Computed values

| Crystal | Space group | Case | Method | Remark | Result | experiment |
|---|---|---|---|---|---|---|
| double perovskite Ba2FeWO6 | Fm-3m | biaxially strained by -1% in the (001) plane | GGA-PBEsol | - | volume 13 Å³ per atom | unstrained Ba2FeWO6 (Fm-3m): volume = 13.46 Å³/atom (diffraction) |
| Sb2SSeI2 | - | atomically thin sheet, under an in-plane biaxial strain of -1.5% | PBEsol+D3(BJ) | - | electron affinity 4.2 eV | - |
| Cu2InSb | P4/mmm | - | PET-OMat-S (machine-learned potential) | - | energy of formation 0.2 eV per atom | - |
| Hf2Zr4CN5 | P3m1 | - | SevenNet-0 (machine-learned potential) | - | volume 12 Å³ per atom | - |
| W3NbSe3Te5 | Pm | - | r²SCAN+D3(BJ) | - | density 8.731 g/cm³; mean distance to the nearest neighbour 2.639 Å; lattice constant a 6.271 Å; lattice constant b 3.410 Å; lattice constant c 13.55 Å; β of the conventional cell 94.43 ° | - |
| W4S7Te | P3m1 | uniaxially strained by -1.5% along [11-20] | PET-OMAD-S+D3(BJ) (machine-learned potential) | - | volume 17 Å³ per atom | - |
| TiWC2 | R-3m | - | GGA-PBEsol | - | volume 10 Å³ per atom | - |
| ZrTiCo2Si4 | Pm | +1% biaxial strain in the (100) plane | CHGNet 0.3.0 (machine-learned potential) | - | volume 14 Å³ per atom | - |
| Sc2Ge2Te5 | P-3m1 | - | DFT-LDA | - | energy of formation -0.7 eV per atom | - |
| Mg4CdZnAs4 | Pm | biaxially strained by -0.5% in the (100) plane | HSE06@PBE | doubtful: the k-points may have missed a band edge, or a crossing of bands | calculated band gap 1.0 eV | - |
| AlCu | Pmmn | biaxially strained by +1.2% in the (010) plane | GGA-PBEsol | - | calculated band gap 0.0 eV | unstrained AlCu (body-centered orthorhombic): band gap = 0 eV (metallic, no gap) |
| Ba2TaSnO6 | P4/mmm | - | GGA-PBEsol | - | volume 15 Å³ per atom | - |
| Hg2SnSe2Te | I4/mmm | - | MACE-MPA-0 (machine-learned potential) | - | volume 27 Å³ per atom | - |
| Mg3ZnO4 | Pm-3m | uniaxially strained by +2.4% along [111] | GGA-PBEsol | - | energy relative to the unstrained cell 4.984 meV/atom; uniaxial stress, positive in tension 7.360 GPa | - |
| NaLiY2Se4 | Cm | lattice parameters set to NaLiY2S4 values | GGA-PBEsol | - | mean electron mass 0.36 electron masses | - |
| ZrTi2N3 | I4/mmm | uniaxially strained by -4.5% along [100] | MACE-MPA-0 (machine-learned potential) | - | energy relative to the unstrained cell 23.75 meV/atom; uniaxial stress, positive in tension -16.21 GPa | - |
| KBi2 | Fd-3m | - | GGA-PBEsol | - | bulk modulus 33 GPa | - |
| MgFeTe2 | P-4m2 | - | GGA-PBE | not the ground state | net moment 1.0 μB per atom | - |
| Na6Li2Fe5O10 | Cm | - | PBE+U | - | largest spin moment on one atom 3.710 μB | - |
| NaPSeTe | P3m1 | P = 4.5 GPa | GGA-PBEsol | - | change in volume -11.38 % | - |
| TiSSe | - | atomically thin sheet | RPBE | - | work function 5.4 eV | - |
| Sn4C9Si3 | P3m1 | - | GGA-PBE | - | calculated band gap 0.0 eV | - |
| MgCuP | Pnma | biaxially strained by +1% in the (100) plane | GGA-PBEsol | - | longest distance from P to its first shell of neighbours 2.758 Å; strain normal to the (100) plane -0.585 % | - |
| Ta2O5 | Pmm2 | +0.5% uniaxial strain along [001] | r²SCAN | - | calculated band gap 2.5 eV | unstrained Ta2O5 (phase not stated): band gap = 4.0 eV (approximate) |
| cubic Laves phase SrPd2 | Fd-3m | - | GGA-PBEsol | - | density of states within about 0.2 eV of the Fermi level 0.482 states/eV per atom; shear modulus (Hill average) 38.07 GPa; Young's modulus (Hill average) 101.0 GPa; elastic constant C11 135.6 GPa; elastic constant C12 77.18 GPa; elastic constant C44 45.47 GPa | - |
| PdTe2 | P-3m1 | - | RPBE | - | density of states within about 0.2 eV of the Fermi level 0.500 states/eV per atom | - |
| RuCrCN | P63mc | - | revTPSS | - | density of states within about 0.2 eV of the Fermi level 0.705 states/eV per atom | - |
| TaTiSi4 | Amm2 | - | GGA-PBE | - | density of states within about 0.2 eV of the Fermi level 0.458 states/eV per atom | - |
| Al5AsSb4 | R3m | (0001)-plane biaxial strain: +2%, cell clamped out of plane | GGA-PBEsol | - | mean distance to the nearest neighbour 2.639 Å; shortest distance from Al to its first shell of neighbours 2.485 Å; longest distance from Al to its first shell of neighbours 2.689 Å | - |
| Na6Ti2VF18 | P-3m1 | - | PBE+U | - | net moment 0.0 μB per atom | - |
| alpha′-Ag3In | Pm-3m | - | GGA-PBE | - | mean Fermi velocity 11.80 10⁵ m/s | - |
| AgSbS2 | R3m | - | GGA-PBEsol | - | volume 25 Å³ per atom | AgSbS2 (C2/c): volume = 23.17 Å³/atom (diffraction) |